{"compound": "ordered In₀.₂₅Ga₀.₇₅As", "space_group": "Amm2", "method": "DD-RSH-CAM+SOC", "calculated band gap [eV]": 0.72, "expt.": "In0.25Ga0.75As (alloy, F-43m): band gap 1.18 eV (film, strained on GaAs, optical measurement)"}
{"compound": "SmLa₂O₄Br", "space_group": "P4/mmm", "method": "PBEsol", "calculated band gap [eV]": 0.00}
{"compound": "Pd₆CuAu₂Zn₃", "space_group": "Cmmm", "method": "BLYP", "calculated band gap [eV]": 0.00}
{"compound": "InAl₂P₃", "space_group": "P3m1", "method": "r2SCAN", "calculated band gap [eV]": 1.58}
{"compound": "LiYPtSi", "space_group": "F-43m", "method": "HSE06", "calculated band gap [eV]": 1.29}
{"compound": "Ga₃Al₂N₂As₃", "space_group": "I4̄m2", "system": "at the lattice parameters of Ga₃Al₂N₂P₃", "method": "HSEsol", "calculated band gap [eV]": 0.00}
{"compound": "ordered Hf₀.₂₅Zr₀.₇₅O₂", "space_group": "Pmm2", "method": "r²SCAN50", "calculated band gap [eV]": 9.07}
{"compound": "ordered Cs₀.₅Li₀.₅CuBr₂", "space_group": "I222", "system": "+1% uniaxial strain parallel to [100]", "method": "HSE06", "calculated band gap [eV]": 3.71}
{"compound": "CuZrGe", "space_group": "I4/mmm", "method": "r²SCAN+SOC", "calculated band gap [eV]": 0.00}
{"compound": "PbSnS₃", "space_group": "C2/m", "method": "HSE06", "calculated band gap [eV]": 1.40, "expt.": "PbSnS3 (orthorhombic, Pnma): band gap 1.05 eV"}
{"compound": "YCu₂As₂", "space_group": "P3̄m1", "method": "r2SCAN", "calculated band gap [eV]": 0.00}
{"compound": "HfZrPtS6", "space_group": "P3m1", "system": "+2.25% biaxial strain in the (0001) plane, other dimensions held", "method": "M08-SO", "calculated band gap [eV]": 3.69}
{"compound": "h-BN-type zinc oxide", "space_group": "P6₃/mmc", "method": "QSGW", "calculated band gap [eV]": 4.06, "expt.": "ZnO (hexagonal, P63mc): band gap 3.3 eV"}
{"compound": "La₂RuPd", "space_group": "P4/mmm", "method": "HSE12s", "calculated band gap [eV]": 0.00}
{"compound": "SnSi3", "space_group": "P3m1", "system": "-3% uniaxial strain along [0001]", "method": "evGW@r²SCAN", "calculated band gap [eV]": 0.58}
{"compound": "ordered K₀.₅Na₂.₅H₂F", "space_group": "Cm", "method": "evGW0@r²SCAN", "calculated band gap [eV]": 6.93}
{"compound": "α-PbO2-type germanium dioxide", "method": "HSE06", "calculated band gap [eV]": 3.98, "expt.": "GeO2 (rutile, P42/mnm): band gap 4.68 eV (10 K, optical absorption)"}
{"compound": "zinc blende boron nitride", "method": "DD-r²SCANH", "calculated band gap [eV]": 6.59, "expt.": "band gap 6.0 eV (cubic)"}
{"compound": "Mg₂La₂Ag₃AuAl₂", "space_group": "C2", "method": "r²SCAN+SOC", "calculated band gap [eV]": 0.00}
{"compound": "AuGaTe₂", "space_group": "P1", "method": "optB88-vdW", "calculated band gap [eV]": 0.00}
{"compound": "ZrNb₃C₄", "space_group": "I4/mmm", "method": "HSE06", "calculated band gap [eV]": 0.00}
{"compound": "zirconium molybdate", "space_group": "Pmn2₁", "system": "-2% uniaxial strain parallel to [001]", "method": "HSE06", "calculated band gap [eV]": 4.62}
{"compound": "NbMoSi₄C₆", "space_group": "Pmm2", "method": "HSE12s", "calculated band gap [eV]": 0.00}
{"compound": "RbAu₃S₂", "space_group": "P3̄m1", "system": "at the lattice parameters of CsAu₃S₂", "method": "B1WC", "calculated band gap [eV]": 3.18}
{"compound": "ordered In₀.₅Al₀.₅Cl₃", "space_group": "C2", "system": "-0.5% equibiaxial strain in (001)", "method": "HSE06+D3", "calculated band gap [eV]": 5.35}
{"compound": "TaMo₅Rh₂", "space_group": "P4̄m2", "method": "PBEsol", "calculated band gap [eV]": 0.00}
{"compound": "BaAg₂TiF₈", "space_group": "P2/m", "method": "HISS", "calculated band gap [eV]": 4.47}
{"compound": "Zr₃ZnPtNiAl₃", "space_group": "P6̄", "method": "SCAN+rVV10", "calculated band gap [eV]": 0.00}
{"compound": "KAuH₃", "space_group": "I4/mmm", "method": "DD-r²SCANH", "calculated band gap [eV]": 3.35}
{"compound": "MgScHf", "space_group": "P4/nmm", "method": "LDA", "calculated band gap [eV]": 0.00}
{"compound": "TiNiGa", "space_group": "P6̄2m", "system": "+1% biaxial strain parallel to (101̄0), zero out-of-plane strain", "method": "HSE06", "calculated band gap [eV]": 0.00}
{"compound": "KSr₂O₆I", "space_group": "R3̄", "system": "-0.75% equibiaxial strain in (112̄0)", "method": "r2SCAN", "calculated band gap [eV]": 3.63}